First-principles data

| compound | space group | case | theory | remark | result | experimental value |
|---|---|---|---|---|---|---|
| cubic RuSe2 (ruthenium diselenide) | Pa-3, no. 205 | - | DFT-PBE | - | mass per unit volume 7.970 g/cc; average nearest-neighbour interatomic distance 2.495 Å; lattice constant a 5.999 Å; ⟨d⟩ from the Se site to its 4 NNs 2.499 Å | density 8.25 g/cm³ (pyrite), a = 5.934 Å (pyrite) |
| CsICl2 | R-3m | +1.5% shear strain between [0001] and [1-100] | DFT-PBEsol | - | min. optical phonon freq. at Γ (imag. as negative) 41.88 cm^-1 | - |
| WMoO6 | Imma | +1% biaxial strain in the (100) plane | PET-OMAD-S (machine-learned potential) | - | energy relative to the unstrained structure 3.274 meV atom⁻¹; direction-averaged in-plane stress σip (positive for tension) 3.608 GPa | - |
| monoclinic ordered Hf0.5Ti0.5O2 | C2, no. 5 | +2% biaxial strain in the (001) plane | PET-OMat-S (machine-learned potential) | - | energy relative to the unstrained structure 7.083 meV atom⁻¹; direction-averaged in-plane stress σip (positive for tension) 4.195 GPa | - |
| monoclinic magnesium cadmium zinc oxide MgCd3Zn2O6 | Cm, no. 8 | +0.8% biaxial strain in the (001) plane | DFT-PBE | - | cell volume per atom 14.4 Å³/atom | - |
| HgSnS2 | P4mm | - | DFT-PBE | doubtful | average DOS within approximately ±0.2 eV of the Fermi level 0.202 states/eV per atom | - |
| monoclinic copper indium gallium oxide Cu2InGaO4 | C2/m, no. 12 | -2% uniaxial strain along [001] | PET-OMAD-S (machine-learned potential) | - | energy relative to the unstrained structure 2.429 meV atom⁻¹; stress along the uniaxial loading direction (positive for tension) -3.230 GPa | - |
| monoclinic LaTaO4 (lanthanum tantalate) | P2/c, no. 13 | +1% uniaxial strain along [001] | PET-OMat-S (machine-learned potential) | - | cell volume per atom 14.1 Å³/atom | unstrained LaTaO4 (Cmc21): volume 13.72 Å³/atom (diffraction) |
| tetragonal strontium calcium zirconium oxide SrCaZr2O6 | P4/mmm, no. 123 | - | PBEsol+U | - | me* 0.49 m_e | - |
| In3AsSb2 | Imm2 | +2.25% biaxial strain in the (001) plane, other dimensions held | r²SCAN+D3(BJ)-ATM | - | calculated energy band gap 0.00 eV | - |
| hexagonal Cs4SnPI3 | P-6m2, no. 187 | +1% uniaxial strain along [0001] | DFT-PBE | doubtful | energy relative to the unstrained structure 0.784 meV atom⁻¹ | - |
| rhombohedral magnesium manganese sulfide MgMn4S6 | R-3, no. 148 | -1.2% biaxial strain in the (0001) plane | WC | - | average DOS within approximately ±0.4 eV of the Fermi level 0.583 states/eV per atom; spin polarization ratio near the Fermi energy -0.85 %; largest single-site spin moment (m_max) 3.015 μ_B | - |
| hexagonal MoP (molybdenum phosphide) | P-6m2, no. 187 | at 2.5 GPa | PET-MAD-S 1.6 (machine-learned potential) | without LO-TO splitting | highest Γ-point phonon frequency 375 cm^-1 | MoP (P-6m2) at ambient pressure: highest zone-centre phonon 409 cm⁻¹ (single crystal, Raman at room temperature) |
| monoclinic NbSiC2 | Cm, no. 8 | - | DFT (LDA) | - | average DOS within approximately ±0.4 eV of the Fermi level 0.266 states/eV per atom | - |
| orthorhombic K2PbO3 (potassium plumbate) | Cmcm, no. 63 | - | DFT-PBE | doubtful | harmonic average of the effective mass of holes over crystal directions 2.061 m_e | - |
| monoclinic Cs4LiAgV2O8 | Cm, no. 8 | +3% uniaxial strain along [100] | DFT-PBEsol | - | cell volume per atom 19.5 Å³/atom | - |
| TiPdSi | F-43m | - | DFT-PBE | - | cell volume per atom 17.0 Å³/atom | - |
| hexagonal GaBNP | P-6m2, no. 187 | on the lattice of AlBNP | PBE+D3(BJ) | - | average nearest-neighbour interatomic distance 1.822 Å; ⟨d⟩ from the Ga site to its 3 NNs 1.822 Å | - |
| monoclinic platinum nickel germanide PtNi3Ge4 | Pm, no. 6 | - | DFT-PBE | - | shortest center-to-vertex distance in the Pt coordination polyhedron 2.457 Å; longest Pt bond length in the first coordination shell 2.913 Å | - |
| monoclinic Ti-Fe-Co compound TiFe5Co6 | P2/m, no. 10 | +1.5% shear strain between [001] and [010] | EAM (force field) | - | energy relative to the unstrained structure 0.998 meV atom⁻¹; shear stress τ 1.819 GPa | - |
| orthorhombic titanium vanadium oxide TiV3O8 | Pmmm, no. 47 | - | DFT-HSE06 | - | largest single-site spin moment (m_max) 0.817 μ_B | - |
| hexagonal LiAlO2 (lithium aluminate) | P6_3/mmc, no. 194 | - | SevenNet-0 (machine-learned potential) | - | cell volume per atom 10.0 Å³/atom | LiAlO2 (P41212): volume 10.43 Å³/atom (345 K, diffraction) |
| cubic cesium rubidium zirconium chloride CsRbZrCl6 | F-43m, no. 216 | -0.8% uniaxial strain along [110] | DFT-PBE | - | energy relative to the unstrained structure 0.129 meV atom⁻¹; stress along the uniaxial loading direction (positive for tension) -0.102 GPa | - |
| tetragonal sodium gold chloride NaAuCl2 | P4/mmm, no. 123 | - | revPBE | - | ΔEf -0.79 eV atom⁻¹ | - |